First-principles data

The (100) surface of MnAl (Pmma) (21.3 Å film) was studied in vdW-DF-cx, where its magnetic moment per atom equals 1.1 μB/atom. B<sub>2</sub>FeMn (Amm2) was studied in PBEsol, where its magnetic moment per atom equals 0.8 μB/atom. In the lab, B2FeMn (alloy, Pnma) shows a saturation moment per atom of 0.6816 μB (magnetometry). Co<sub>2</sub>NiPt<sub>6</sub>(010) (Fmmm) (16.8 Å thick layer) was studied in r2SCAN, where its magnetic moment per atom equals 0.8 μB/atom. Within LDA, Co<sub>2</sub>CuNi<sub>3</sub> (P4/mmm) is found to have a magnetic moment per atom of 0.8 μB/atom. CoNi<sub>3</sub> (P4/mmm) was studied in LDA, where its magnetic moment per atom equals 0.9 μB/atom. In the lab, CoNi3 (Fm-3m) shows a saturation moment per atom of 0.9 μB (extrapolated to 0 K and infinite field, magnetic induction). Fe<sub>3</sub>Pd<sub>2</sub>Pt(110) (Pmmm) (8.7 Å thick layer) was studied in r2SCAN, where its magnetic moment per atom equals 1.8 μB/atom. A (100)-cut slab of AuNiPdTi (≈8 Å thick, Au → Ag substitution at the outermost Au sites) was studied in PBEsol, where its magnetic moment per atom equals 0.1 μB/atom. CoFe<sub>2</sub>Ni<sub>2</sub> (R-3m) was studied in r2SCAN+rVV10, where its magnetic moment per atom equals 1.8 μB/atom. Within LDA (VWN), BaFe<sub>2</sub>Si<sub>2</sub>(101) (I4/mmm) (11.4 Å thick layer) (remark: doubtful: the result may owe much to the strain of another method's geometry) is found to have a magnetic moment per atom of 0.5 μB/atom. CuNpRbS<sub>3</sub> (Cmcm) was studied in PBEsol, where its magnetic moment per atom equals 0.5 μB/atom. A (0001)-cut slab of Ga<sub>2</sub>Mn<sub>2</sub>Si (about 10 Å thick, orientation given in the ordered crystal's axes, with lead in place of the outermost gallium) was studied in PBEsol, where its magnetic moment per atom equals 0.6 μB/atom. Within PBEsol, NiPd<sub>2</sub>Tl (P4/mmm) is found to have a magnetic moment per atom of 0.1 μB/atom. Within WC, Al<sub>4</sub>Co<sub>3</sub>Mn(110) (P4/mmm) (8.0 Å thick layer) is found to have a magnetic moment per atom of 0.3 μB/atom. BaCo<sub>2</sub>F<sub>6</sub> (P-31m) was studied in r2SCAN, where its magnetic moment per atom equals 0.7 μB/atom. Within r2SCAN, GeTiV(001) (P4/nmm) (7.0 Å thick layer) is found to have a magnetic moment per atom of 0.5 μB/atom. Within HISS, Br<sub>6</sub>CsMnY (P312) is found to have a magnetic moment per atom of 0.6 μB/atom. Within r2SCAN, CaFe<sub>2</sub>Si<sub>2</sub>(101) (I4/mmm) (10.8 Å thick layer) is found to have a magnetic moment per atom of 0.8 μB/atom. Fe<sub>4</sub>Ga<sub>4</sub>Y<sub>3</sub>(001) (I-43m) (10.9 Å thick layer) was studied in HSE12, where its magnetic moment per atom equals 1.0 μB/atom. The (110) surface of MoCoSi (F-43m) (7.8 Å film) was studied in PBEsol, where its magnetic moment per atom equals 0.0 μB/atom. MnCu2Ga (Fm-3m) was studied in HSE06, where its magnetic moment per atom equals 1.0 μB/atom. Within r2SCAN, RbFeMo2O8 (P-3) (remark: not the ground state) is found to have a magnetic moment per atom of 0.4 μB/atom. Within PBEsol, MoFe4 (P-1) is found to have a magnetic moment per atom of 1.6 μB/atom. Within MS-PBEl, Mn<sub>2</sub>NbZr (Fm-3m) is found to have a magnetic moment per atom of 0.1 μB/atom. FeRu<sub>2</sub>Ta(110) (Fm-3m) (8.6 Å thick layer) was studied in r2SCAN, where its magnetic moment per atom equals 1.1 μB/atom. The (11-20) surface of CrMo3C2N2 (P3m1) (5.6 Å film) was studied in r2SCAN, where its magnetic moment per atom equals 0.2 μB/atom. Within PBEsol+SOC, Co<sub>3</sub>FeGa<sub>2</sub> (P4/mmm) is found to have a magnetic moment per atom of 0.9 μB/atom. Within PBEsol, Co<sub>3</sub>GeY<sub>2</sub>(10-10) (P6<sub>3</sub>/mmc) (4.5 Å thick layer) is found to have a magnetic moment per atom of 0.3 μB/atom. AlCuEr (P-62m) was studied in TASK, where its magnetic moment per atom equals 1.0 μB/atom. Experiment gives AlCuEr (P-62m) a saturation moment per atom of 2.42 μB (Fe2P type, printed per rare-earth atom). Zr2VTe6 (C2/m) was studied in rVV10, where its magnetic moment per atom equals 0.2 μB/atom. N<sub>3</sub>U<sub>2</sub>(0001) (P-3m1) (17.0 Å thick layer) was studied in MS1, where its magnetic moment per atom equals 0.6 μB/atom. Co<sub>2</sub>MnNi (P4/mmm) was studied in r2SCAN (remark: doubtful: it relaxed to a cell whose proportions differ from the given one's by over 8%), where its magnetic moment per atom equals 1.9 μB/atom. Within PBEsol, the (110) surface of Nb2MoCo (P4/mmm) (8.9 Å film) is found to have a magnetic moment per atom of 0.1 μB/atom.